DFT results

NbZr2HfO8 (P-4m2, No. 115) (-0.75% equibiaxial strain in (001)) was studied in PET-OMAD-S (machine-learned potential), where its volume equals 10.7 Å³ per atom.

Within PET-MAD-S 1.6+D3(BJ) (machine-learned potential), Sc4YN5 (C2/m) is found to have a volume of 11.8 Å³ per atom.

GeCuPF (P4/mmm, No. 123) was studied in DFT (PBEsol), where its volume equals 14.5 Å³ per atom.

When Sr2CrO4 (Pna21) is measured, the volume is 14.80 Å³/atom (diffraction). Sr2CrO4 (Fmmm) was studied in PET-OMat-S (machine-learned potential) (remark: not the ground state), where its volume equals 13.5 Å³ per atom.

Within DFT (PBE), Hf2Pb2N3F3 (Pmmm, No. 47) is found to have a volume of 15.2 Å³ per atom.

AuSbS2 (P3m1, No. 156) was studied in DFT (PBE), where its volume equals 26.9 Å³ per atom.

As measured, unstrained TaYO4 (P2/c) has a volume of 12.21 Å³/atom (diffraction). Within DFT (PBE), M'-TaYO4 (-2.4% equibiaxial strain in (001)) is found to have a volume of 12.2 Å³ per atom.

VWC2 (Pmm2, No. 25) was studied in TPSS, where its volume equals 9.9 Å³ per atom.

Within SevenNet-l3i5 (machine-learned potential), ScAgP2O7 (I-4m2, No. 119) (pressure: 2.5 GPa) is found to have a volume of 10.6 Å³ per atom.

Within rigid-ion Morse (force field), Ti2CaBaO6 (R3m, No. 160) (remark: doubtful) is found to have a volume of 12.2 Å³ per atom.

Within PBE+D3(BJ), Cd2I3Cl (R-3m, No. 166) (-0.8% equibiaxial strain in (0001)) is found to have a volume of 33.2 Å³ per atom.

Ir2Mn5Mo (Amm2, No. 38) was studied in DFT (PBEsol), where its volume equals 12.0 Å³ per atom.